{"formula": "Zr₃Si₅C₈", "sg": "P4̄, No. 81", "case": "+1% biaxial strain in the (100) plane", "xc": "DFT (PBE)", "mh* (harmonic average over directions) [m0]": 0.731}
{"formula": "Mn₂AuPdNi₄", "sg": "Pmmm, No. 47", "xc": "MACE-MPA-0 (machine-learned potential)", "Hill shear modulus [GPa]": 74.07, "E_Hill [GPa]": 192.9, "Hill-averaged Poisson ratio": 0.302, "isotropic aggregate VP [km/s]": 5.044, "polycrystalline transverse sound velocity [km/s]": 2.686, "θD^el [K]": 379.0}
{"formula": "PtTe₂", "case": "2D slab, +4% biaxial strain in its plane", "xc": "optB88-vdW", "remark": "without LO-TO splitting", "maximum zone-center phonon frequency (no LO-TO splitting) [cm-1]": 164}
{"formula": "Ti₂SnMoS₈", "sg": "C2/m, No. 12", "xc": "GFN1-xTB (tight binding)", "lowest zone-center optical phonon frequency (negative if imaginary) [cm-1]": -81.04}
{"formula": "2H-AlP", "case": "-3.6% biaxial strain in the (11-20) plane, other dimensions held", "xc": "DFT (r2SCAN)", "lowest zone-center optical phonon frequency (negative if imaginary) [cm-1]": 96.82}
{"formula": "MnP-type CrP", "sg": "Pnma, No. 62", "case": "+0.75% biaxial strain in the (001) plane", "xc": "DFT (PBEsol)", "unit cell dimension a [angstrom]": 5.320, "cell length b [angstrom]": 3.040, "cell parameter along the c axis [angstrom]": 5.861, "crystallographic density Dx [g/cm^3]": 5.815, "nearest-neighbor distance averaged over all atoms [angstrom]": 2.290, "shortest P nearest-neighbour distance [angstrom]": 2.290, "experiment": "CrP (Pnma): a = 5.366, b = 3.13, c = 5.94 Å (diffraction, on the paper's own axes); unstrained CrP (MnP type, Pnma): density = 5.46 g/cm³ (powder, direct density measurement)"}
{"formula": "ScYGa₂N₄", "sg": "R3m, No. 160", "xc": "DFT (PBE)", "calculated lowest direct band-gap energy E_dir [eV]": 1.164}
{"formula": "V3SiO8", "sg": "I222", "xc": "PBE+U", "net magnetic moment μ [μB/atom]": 0.25}
{"formula": "Mn₂Co₄GeSb", "sg": "R3̄m, No. 166", "xc": "rVV10", "density of states within about 0.2 eV of the Fermi energy [states/eV per atom]": 0.280, "spin polarization ratio near the Fermi energy [%]": 90.61, "largest atomic spin magnetic moment [Bohr magnetons]": 3.221}
{"formula": "Sb₂OSe₂", "sg": "P4/nmm, No. 129", "xc": "MACE-MPA-0+D3(BJ) (machine-learned potential)", "heat of formation [eV per atom]": -0.66}
{"formula": "Li2NaPb", "sg": "Fm-3m", "xc": "DFT (r2SCAN)", "cell volume per atom [Å3/atom]": 21.4}
{"formula": "SrCaCu₂Bi₄", "sg": "P4mm, No. 99", "xc": "rSCAN", "remark": "doubtful", "density of states within about 0.2 eV of the Fermi energy [states/eV per atom]": 0.446}
{"formula": "AgAlO₂", "sg": "Pna2₁, No. 33", "case": "+1.2% biaxial strain in the (010) plane", "xc": "DFT (PBEsol)", "remark": "doubtful", "static dielectric constant κ": 9.9}
{"formula": "MgZnAsCl", "case": "2D slab, +1% biaxial strain in its plane", "xc": "DFT (PBE)", "nearest-neighbor distance averaged over all atoms [angstrom]": 2.521, "separation of the outermost nuclei along the surface normal [angstrom]": 3.554, "shortest Mg nearest-neighbour distance [angstrom]": 2.647, "largest Mg–ligand distance in the first coordination shell [angstrom]": 3.284}
{"formula": "Fe₂O₃", "sg": "R3̄c, No. 167", "case": "-1% biaxial strain in the (0001) plane", "xc": "DFT (r2SCAN)", "net magnetic moment μ [μB/atom]": 0.40, "experiment": "unstrained Fe2O3 (α (hematite), R-3c): saturation moment per atom = 0.002 μB (in a saturating field, along perpendicular to [111], weak ferromagnetic moment of canted antiferromagnet)"}
{"formula": "ZrC", "sg": "R3m", "xc": "DFT (PBE)", "crystallographic density Dx [g/cm^3]": 5.236, "nearest-neighbor distance averaged over all atoms [angstrom]": 2.191, "unit cell dimension a [angstrom]": 3.662, "cell parameter along the c axis [angstrom]": 93.05, "mean bond length between the Zr site and its 4 nearest neighbours [angstrom]": 2.203, "experiment": "ZrC (Fm-3m): density = 6.63 g/cm³ (298 K)"}